DFT results

Task: estimate the PET-OMAD-S (machine-learned potential) result for Na4HF3 (Pm-3m).
Answer: arithmetic mean of the Voigt and Reuss shear moduli 29.84 GPa, modulus of elasticity (Hill average) 71.12 GPa, maximum zone-centre vibrational frequency of the computational cell 800.3 cm-1, enthalpy of mixing ΔH_mix from the Fm-3m end members NaF and NaH 0.416 meV per atom, ν_VRH 0.192 and longitudinal acoustic velocity (polycrystalline average) 5.662 km/s

Task: estimate the PBEsol result for AgPt (P-3m1).
Answer: bulk modulus B 193 GPa

Q: What does PBE+SOC give for NaCl-type LiI (+2% uniaxial strain along [001])?
A: The strain energy per atom is 0.804 meV per atom and the uniaxial tensile stress (negative in compression) is 0.455 GPa.

Q: What does PBEsol give for ordered Sc0.5Ga0.5N (R-3m) (+0.5% biaxial strain in the (0001) plane)?
A: The arithmetic mean of the Voigt and Reuss shear moduli is 101.2 GPa, the modulus of elasticity (Hill average) is 261.9 GPa, the single-crystal elastic constant C11 is 416.2 GPa, the single-crystal elastic constant C12 is 130.5 GPa and the single-crystal elastic constant C13 is 99.50 GPa.

Q: What does PET-OMat-S (machine-learned potential) give for Ag (Fm-3m) (-2% biaxial strain in the (001) plane)?
A: The average volume per atom is 17.7 Å³/atom.
As measured, unstrained Ag (Fm-3m) has a volume of 17.05 Å³/atom (293 K, diffraction).

Task: estimate the LDA result for B2 ZnAu.
Answer: mean density of states in a window of roughly ±0.2 eV centred on EF 0.227 states/eV per atom and mean Fermi speed 15.37 10⁵ m/s

Q: What does PW91 give for Bi2O2Se (I4/mmm) (+2.25% biaxial strain in the (001) plane, other dimensions held)?
A: The calculated minimum direct band gap is 1.177 eV.

Task: estimate the LDA result for BaAuP (P63/mmc).
Answer: calculated band gap 0.00 eV